Calculated properties

| Formula | Space group | System | Functional | Remark | Result | lab value |
|---|---|---|---|---|---|---|
| InAl2P2As | P3m1 | +4.5% biaxial strain in the (10-10) plane | DFT (r2SCAN) | - | c-axis lattice parameter 10.33 angstrom; crystallographic density D$_x$ 3.476 g/cm^3; nearest-neighbor distance averaged over all atoms 2.468 angstrom; shortest As–neighbor distance in the first coordination shell 2.521 angstrom; longest As bond length in the first coordination shell 2.602 angstrom; perpendicular strain ε$_⊥$ along the (10$\bar{1}$0) normal -2.742 % | - |
| tetragonal Bi2 Cd1 Si1 | I$\bar{4}$2d, #122 | -2% [100] uniaxial strain | DFT (r2SCAN) | - | c-axis lattice parameter 12.55 angstrom; crystallographic density D$_x$ 6.926 g/cm^3; nearest-neighbor distance averaged over all atoms 2.746 angstrom; shortest Cd–neighbor distance in the first coordination shell 2.892 angstrom; longest Cd bond length in the first coordination shell 2.892 angstrom; average strain perpendicular to the loading direction 0.762 % | - |
| scheelite ScVO$_4$ | - | ε$_{biax}$ = +2% in the (110) plane | DFT (r2SCAN) | - | c-axis lattice parameter 10.83 angstrom; crystallographic density D$_x$ 4.185 g/cm^3; nearest-neighbor distance averaged over all atoms 1.801 angstrom; shortest V–neighbor distance in the first coordination shell 1.711 angstrom; longest V bond length in the first coordination shell 1.750 angstrom; perpendicular strain ε$_⊥$ along the (110) normal -2.392 % | unstrained ScVO4 (I41/amd): density 3600 kg/m³ |
| 1T-PtS$_2$ | P$\bar{3}$m1, #164 | ε$_{biax}$ = -1.5% in the (10$\bar{1}$0) plane | HSE06+D3 | - | c-axis lattice parameter 5.095 angstrom; crystallographic density D$_x$ 7.890 g/cm^3; nearest-neighbor distance averaged over all atoms 2.363 angstrom; shortest S–neighbor distance in the first coordination shell 2.363 angstrom; longest S bond length in the first coordination shell 2.372 angstrom | unstrained PtS2 (CdI2 type (C6), P-3m1): a = 3.54, c = 5.02 Å; unstrained PtS2 (P-3m1): density 7.66 g/cm³ (298 K) |
| rhombohedral Hg1 In4 S1 Sb4 | R3m, #160 | -1% [1$\bar{1}$00] uniaxial strain | DFT-PBEsol | - | c-axis lattice parameter 55.03 angstrom; crystallographic density D$_x$ 5.968 g/cm^3; nearest-neighbor distance averaged over all atoms 2.720 angstrom; shortest In–neighbor distance in the first coordination shell 2.488 angstrom; longest In bond length in the first coordination shell 2.823 angstrom; average strain perpendicular to the loading direction 0.332 % | - |
| Ti4WCu3 | P4/mmm | - | DFT-PBEsol | doubtful | c-axis lattice parameter 11.95 angstrom | - |
| In3AlP4 | I-42m | -1.6% biaxial strain in the (100) plane | DFT (r2SCAN) | - | c-axis lattice parameter 11.39 angstrom; crystallographic density D$_x$ 4.299 g/cm^3; nearest-neighbor distance averaged over all atoms 2.433 angstrom; shortest In–neighbor distance in the first coordination shell 2.535 angstrom; longest In bond length in the first coordination shell 2.553 angstrom; perpendicular strain ε$_⊥$ along the (100) normal 1.673 % | - |
| SrAg2Ga | R-3m | -1.6% uniaxial strain along [1-100] | DFT (r2SCAN) | - | c-axis lattice parameter 16.13 angstrom; crystallographic density D$_x$ 6.387 g/cm^3; nearest-neighbor distance averaged over all atoms 2.800 angstrom; shortest Ga–neighbor distance in the first coordination shell 2.659 angstrom; longest Ga bond length in the first coordination shell 2.704 angstrom; average strain perpendicular to the loading direction 0.499 % | - |
| delafossite CuInO2 | R-3m | -1.5% uniaxial strain along [11-20] | hybrid DFT (HSE06) | - | c-axis lattice parameter 17.40 angstrom; crystallographic density D$_x$ 6.416 g/cm^3; nearest-neighbor distance averaged over all atoms 1.922 angstrom; shortest Cu–neighbor distance in the first coordination shell 1.839 angstrom; longest Cu bond length in the first coordination shell 1.839 angstrom; average strain perpendicular to the loading direction 0.386 % | unstrained CuInO2 (3-layer polytype, R-3m): a = 3.29, c = 17.39 Å (powder) |
| trigonal Ga2 N1 P1 | P3m1, #156 | ε$_{biax}$ = +1.2% in the (10$\bar{1}$0) plane | DFT-PBEsol | - | c-axis lattice parameter 5.912 angstrom; crystallographic density D$_x$ 4.861 g/cm^3; nearest-neighbor distance averaged over all atoms 2.069 angstrom; shortest Ga–neighbor distance in the first coordination shell 1.966 angstrom; longest Ga bond length in the first coordination shell 2.381 angstrom; perpendicular strain ε$_⊥$ along the (10$\bar{1}$0) normal -0.900 % | - |
| GaIn2SbTe6 | Pm | - | r2SCAN+rVV10 | doubtful: two programs disagree under rVV10 | c-axis lattice parameter 10.42 angstrom | - |
| SrAg4Sb2 | R-3m | +3% uniaxial strain along [11-20] | DFT (r2SCAN) | - | c-axis lattice parameter 25.23 angstrom; crystallographic density D$_x$ 7.611 g/cm^3; nearest-neighbor distance averaged over all atoms 2.905 angstrom; shortest Sr–neighbor distance in the first coordination shell 3.372 angstrom; longest Sr bond length in the first coordination shell 3.847 angstrom; average strain perpendicular to the loading direction -1.013 % | unstrained SrAg4Sb2 (trigonal CaCu4P2-type, R-3m): a = 4.74, c = 25.029 Å (hexagonal setting, X-ray diffraction) |